DFT results

compound	symmetry	system	functional	remark	result	experiment
monoclinic ScIn3Al2N6	Cm, #8	-	PET-OMat-S (machine-learned potential)	-	bulk modulus 140 GPa	-
orthorhombic PtNi2	Immm, #71	-3% uniaxial strain along [100]	r2SCAN	-	density of states within about 0.2 eV of the Fermi level 1.186 states/eV per atom; mean Fermi velocity 3.180 10⁵ m/s; spin polarisation near the Fermi level -74.84 %; largest spin moment on one atom 0.814 μB	-
monoclinic MgCd2Se3	P2_1, #4	-1% uniaxial strain along [010]	HSE03	-	calculated band gap 2.0 eV	-
orthorhombic ScFe3Pt3P4	Amm2, #38	no spin	PBEsol	-	density of states within about 0.4 eV of the Fermi level 0.581 states/eV per atom	-
rhombohedral ferric bromide (FeBr3)	R-3, #148	+2.4% biaxial strain in the (0001) plane	LDA+U	-	calculated band gap 1.2 eV	-
monoclinic NBT (NaBiTi2O6)	C2/m, #12	+2% biaxial strain in the (100) plane, other dimensions held	r2SCAN	-	calculated smallest direct gap 3.224 eV	unstrained Bi0.5Na0.5TiO3 (rhombohedral perovskite, R3c): band gap = 3.3 eV
defect chalcopyrite mercury gallium telluride	-	-	MACE-MPA-0+D3(BJ) (machine-learned potential)	-	formation energy -0.3 eV/atom	-
rhombohedral BiVC2	R3m, #160	-	LDA	doubtful: the cell is unstable against strain in DFT	elastic constant C11 212.2 GPa; elastic constant C12 97.34 GPa; elastic constant C13 22.66 GPa; elastic constant C33 41.34 GPa; elastic constant C44 -12.69 GPa	-
fluorite-type PtGa2	Fm-3m, #225	-	optB86b-vdW	-	density of states within about 0.2 eV of the Fermi level 0.412 states/eV per atom; mean Fermi velocity 9.956 10⁵ m/s; shear modulus (Hill average) 20.28 GPa; Young's modulus (Hill average) 57.53 GPa; elastic constant C11 137.5 GPa; elastic constant C12 108.5 GPa	-
monoclinic ordered Hf0.5Zr0.5O2	Pc, #7	+1.5% biaxial strain in the (010) plane	PBE	-	hole mass (harmonic mean over directions) 1.855 m_e; energy relative to the unstrained cell 6.628 meV/atom; mean in-plane stress, positive in tension 6.402 GPa	-
trigonal EuCdZnP2	P3m1, #156	+3% biaxial strain in the (11-20) plane	r2SCAN	-	largest spin moment on one atom 6.520 μB	-
monoclinic Fe7Ni	C2/m, #12	-0.8% uniaxial strain along [100]	PET-OMat-S (machine-learned potential)	-	energy relative to the unstrained cell 0.604 meV/atom; uniaxial stress, positive in tension -2.126 GPa	-